formula; system; theory; volume per atom [Å3/atom]; measured
monoclinic hafnium dioxide; (010) plane strained biaxially by +2%; DFT-r2SCAN; 11.6; unstrained HfO2 (P21/c): volume 11.53 Å³/atom (diffraction)